Calculated properties

r²SCAN+U run on GaCrSbO6 (space group P42nm, No. 102) (remark: the magnetic order is undecided) finished: max. atomic moment = 1.75 Bohr magnetons, J_s = 0.00 T, energy advantage of parallel spin alignment over the best alternative arrangement = 0.0 meV per magnetic atom
DFT-r2SCAN run on Bi16Ti15VO56 (space group P-1) (remark: the magnetic order is undecided) finished: max. atomic moment = 0.80 Bohr magnetons, J_s = 0.01 T
r²SCAN+U run on Li6Mn15O32 (space group C2/m, No. 12) finished: max. atomic moment = 3.38 Bohr magnetons, J_s = 0.75 T, energy advantage of parallel spin alignment over the best alternative arrangement = -1 meV per magnetic atom
DFT-r2SCAN run on UAuGa5 (space group P4/mmm) finished: max. atomic moment = 2.12 Bohr magnetons, J_s = 0.20 T, abs(P(E_F)) = 11 %, energy advantage of parallel spin alignment over the best alternative arrangement = 10 meV per magnetic atom
DFT-r2SCAN run on Cu2Cr3TaS8 (space group R-3m, No. 166) finished: max. atomic moment = 2.73 Bohr magnetons, J_s = 0.00 T, energy advantage of parallel spin alignment over the best alternative arrangement = -7 meV per magnetic atom
r²SCAN+rVV10 run on FeB12S11O54 (space group P1) (remark: the magnetic order is undecided) finished: max. atomic moment = 1.21 Bohr magnetons, J_s = 0.03 T, energy advantage of parallel spin alignment over the best alternative arrangement = 0.0 meV per magnetic atom
DFT-r2SCAN run on PrMnCoGe2 (space group I-4m2, No. 119) (remark: 4f moments left out) finished: max. atomic moment = 3.49 Bohr magnetons, J_s = 0.00 T, abs(P(E_F)) = 0.00 %, energy advantage of parallel spin alignment over the best alternative arrangement = -68 meV per magnetic atom
r²SCAN+rVV10 run on K3V3O8 (space group P-3m1, No. 164) finished: max. atomic moment = 1.39 Bohr magnetons, J_s = 0.00 T
DFT-r2SCAN run on Eu2OsH5 (space group I4mm, No. 107) finished: max. atomic moment = 6.63 Bohr magnetons, J_s = 0.00 T, abs(P(E_F)) = 0.00 %, energy advantage of parallel spin alignment over the best alternative arrangement = -12 meV per magnetic atom
r²SCANh run on Y7RhV8O32 (space group I-4, No. 82) (remark: the magnetic order is undecided) finished: max. atomic moment = 2.63 Bohr magnetons, J_s = 0.08 T
DFT-r2SCAN run on V3Zn (space group Pm-3n, No. 223) finished: max. atomic moment = 1.17 Bohr magnetons, J_s = 0.00 T, abs(P(E_F)) = 0.00 %, energy advantage of parallel spin alignment over the best alternative arrangement = -17 meV per magnetic atom
DFT-r2SCAN run on MoCo23Rh24As24 (space group Pm, No. 6) (remark: the magnetic order is undecided) finished: max. atomic moment = 1.13 Bohr magnetons, J_s = 0.24 T, abs(P(E_F)) = 43 %, energy advantage of parallel spin alignment over the best alternative arrangement = 0.0 meV per magnetic atom
r²SCAN+rVV10 run on Bi23WTe24Se24 (space group P1, No. 1) (remark: the magnetic order is undecided) finished: max. atomic moment = 1.05 Bohr magnetons, J_s = 0.01 T, abs(P(E_F)) = 5 %, energy advantage of parallel spin alignment over the best alternative arrangement = 0.0 meV per magnetic atom
DFT-r2SCAN run on MnRh6In5 (space group Cmmm) (remark: the magnetic order is undecided) finished: max. atomic moment = 4.15 Bohr magnetons, J_s = 0.00 T, abs(P(E_F)) = 0.00 %, energy advantage of parallel spin alignment over the best alternative arrangement = 0.0 meV per magnetic atom
DFT-r2SCAN run on Zr2Ta4Al7 (space group R-3m) (remark: the magnetic order is undecided) finished: max. atomic moment = 0.17 Bohr magnetons, J_s = 0.03 T, abs(P(E_F)) = 15 %, energy advantage of parallel spin alignment over the best alternative arrangement = 2 meV per magnetic atom
r²SCAN+rVV10 run on HfRh3C (space group Pm-3m, No. 221) (remark: the magnetic order is undecided) finished: max. atomic moment = 0.06 Bohr magnetons, J_s = 0.05 T, abs(P(E_F)) = 7 %, energy advantage of parallel spin alignment over the best alternative arrangement = 0.0 meV per magnetic atom
DFT-r2SCAN run on tetragonal spinel MgMn2O4 finished: max. atomic moment = 3.24 Bohr magnetons, J_s = 0.00 T, energy advantage of parallel spin alignment over the best alternative arrangement = -70 meV per magnetic atom [experimental value: MgMn2O4 (phase not stated): saturation moment per atom = 0.029 μB (4.2 K, approximate)]
DFT-PBEsol run on Rb3PdNb4(PO4)8 (space group P1, No. 1) (remark: the magnetic order is undecided) finished: max. atomic moment = 0.66 Bohr magnetons, J_s = 0.02 T, energy advantage of parallel spin alignment over the best alternative arrangement = 0.0 meV per magnetic atom
B3LYP run on Cd11In(CN2)12 (space group C2/m, No. 12) (remark: the magnetic order is undecided) finished: max. atomic moment = 0.24 Bohr magnetons, J_s = 0.02 T
r²SCAN+rVV10 run on Y5Pb3 (space group P63/mcm) (remark: the magnetic order is undecided) finished: max. atomic moment = 0.04 Bohr magnetons, J_s = 0.02 T, abs(P(E_F)) = 0.00 %, energy advantage of parallel spin alignment over the best alternative arrangement = 0.0 meV per magnetic atom
DFT-r2SCAN run on Mn2CoGe (space group Imm2, No. 44) finished: max. atomic moment = 3.51 Bohr magnetons, J_s = 0.00 T, abs(P(E_F)) = 0.00 %, energy advantage of parallel spin alignment over the best alternative arrangement = -44 meV per magnetic atom [experimental value: Mn2CoGe (F-43m): saturation moment per atom = 0.7475 μB (polycrystal, 5 K, SQUID)]
DFT-r2SCAN run on WMnPt6 (space group P4/mmm, No. 123) finished: max. atomic moment = 4.05 Bohr magnetons, J_s = 0.38 T, abs(P(E_F)) = 4 %, energy advantage of parallel spin alignment over the best alternative arrangement = 9 meV per magnetic atom
DFT-r2SCAN run on EuNiN (space group P42/mmc) finished: max. atomic moment = 6.50 Bohr magnetons, J_s = 1.50 T, abs(P(E_F)) = 91 %
r²SCANh run on Pb7Sn8NbTe16 (space group Cm, No. 8) finished: max. atomic moment = 2.10 Bohr magnetons, J_s = 0.03 T